Computed values

According to PET-OMat-S (machine-learned potential), a neutral N vacancy in Li3N (space group P6/mmm) (32-atom cell, Li-rich) has a formation energy of 0.87 eV.

Experiment gives Ge (Fd-3m) a volume of 22.63 Å³/atom (diffraction). According to PBE, Ge has an atomic volume of 24.2 A^3/atom.

According to revPBE+D3, a 2D sheet of Al$_{3}$GaTe$_{2}$SeS (remark: doubtful: it includes the strain energy of another functional's geometry) has a mixing energy relative to isostructural Al$_{4}$Te$_{2}$SeS and Ga$_{4}$Te$_{2}$SeS sheets of 7.767 meV per atom.

At the PBE level, HfZrN(100) surface (space group No. 31) (8.2 Å thick film) shows a WF of 3.18 eV.